r²SCAN run on Pb5SnTe6 [C2/m], +2.25% biaxial strain in the (100) plane, other dimensions held finished: elastic strain energy = 9.841 meV per atom, average in-plane stress (tensile positive) = 1.937 GPa
HSE06 run on BaZrCu [#129] finished: bulk modulus B = 31 GPa
GW (G0W0@PBEsol) run on CsInO2 [#166] finished: calculated smallest direct gap = 3.272 eV
HSE06 run on HfNbTiN3 [#149] finished: wavenumber of the lowest-lying optical phonon at the Brillouin zone centre (negative if imaginary) = 132.3 cm^-1
HSE06 run on Sr2Ag2PAs [#187], 3 GPa finished: calculated E_gap = 0.77 eV
PBEsol run on LaYO4 [#8] finished: volume = 13.8 Å3/atom
PBEsol run on CsRbSr2P2 [P4mm], on the lattice of CsRbSr2As2 finished: calculated E_gap = 0.84 eV
PET-MAD-S 1.6 (machine-learned potential) run on Ta2HfMoP4 [#156] finished: ΔEf = -0.99 eV per atom
r²SCAN run on InAlBP3 [#8] finished: longitudinal sound speed in the polycrystalline material = 6.939 km s⁻¹, aggregate shear-wave velocity VS = 4.040 km s⁻¹, ΘD (elastic) = 503.5 K
r2SCAN+D3(BJ) run on ScAs3Se4Te2 [#8] finished: mean first-shell distance at the As site = 2.771 angstrom
GW (G0W0@r2SCAN) run on AsF4 [#1], 6 GPa finished: calculated E_gap = 7.96 eV
HSE06 run on Mg2HgO3 [#15] finished: average electron effective mass = 0.25 m_e
HSE06 run on SrO2 [Cmcm] finished: wavenumber of the lowest-lying optical phonon at the Brillouin zone centre (negative if imaginary) = 100.8 cm^-1
PBEsol+SOC run on Fe2Si [#164], +0.5% (0001) biaxial strain finished: density of electronic states g(E) within roughly 0.2 eV on either side of the Fermi level = 0.589 states/eV per atom, largest single-site spin moment (m_max) = 2.523 μ_B, maximum absolute local orbital moment = 0.044 μ_B
SevenNet-l3i5 (machine-learned potential) run on HfZr2TiN4 [#25] finished: Voigt–Reuss–Hill shear modulus = 133.5 GPa, Young's modulus E in the Hill approximation = 343.3 GPa, polycrystalline Poisson's ratio ν (Hill average) = 0.286, longitudinal sound speed in the polycrystalline material = 7.282 km s⁻¹, aggregate shear-wave velocity VS = 3.986 km s⁻¹, ΘD (elastic) = 586.5 K
LDA run on Mg2GeSiN4 [I-4] finished: calculated smallest direct gap = 3.566 eV
HISS run on MoN [#194], +2.4% (10-10) biaxial strain finished: volume = 10.0 Å3/atom [measured: unstrained MoN (P63mc): volume = 10.01 Å³/atom (diffraction)]
r²SCAN run on YPdZn4 [R3m] finished: density of electronic states g(E) within roughly 0.2 eV on either side of the Fermi level = 0.493 states/eV per atom
HSE06 run on BaIrSiO6 [P312] finished: volume = 13.7 Å3/atom
rSCAN run on CdSnGeZnO4 [#6] finished: average electron effective mass = 0.33 m_e
AM05 run on CdTa2O6 [#44] finished: calculated smallest direct gap = 2.598 eV
OFR2 run on HfSc3Ga4Sb4 [#107], in the HfTi3Ga4Sb4 lattice finished: density of electronic states g(E) within roughly 0.4 eV on either side of the Fermi level = 0.541 states/eV per atom
OFR2 run on Ta2WIr [#225] (remark: doubtful) finished: density of electronic states g(E) within roughly 0.2 eV on either side of the Fermi level = 0.673 states/eV per atom, Fermi velocity averaged over the Fermi surface = 4.383 10⁵ m/s
r²SCAN run on ZnHgS2 [#31], +1.5% (001) biaxial strain, out-of-plane dimension fixed finished: elastic strain energy = 4.548 meV per atom, average in-plane stress (tensile positive) = 2.106 GPa